First-principles data

TiS$_{3}$ (P2$_{1}$/m, no. 11); r2SCAN+rVV10 (remark: the highest polar mode's); zone-center TO phonon frequency 564 cm⁻¹
SrCd$_{2}$Sb$_{2}$ (P$\bar{3}$m1, no. 164); AM05; lattice parameter a 4.718 Å; lattice parameter c 7.749 Å; vs measured: a = 4.709, c = 7.822 Å (diffraction)
YCd$_{4}$O(BO$_{3}$)$_{3}$ (Cm, no. 8); B3LYP; calculated lowest direct bandgap 4.07 eV
MoF$_{5}$ (C2/m, no. 12); DFT-HSE06 (remark: it relaxed far from the starting structure); magnetization M 0.00 μ_B/atom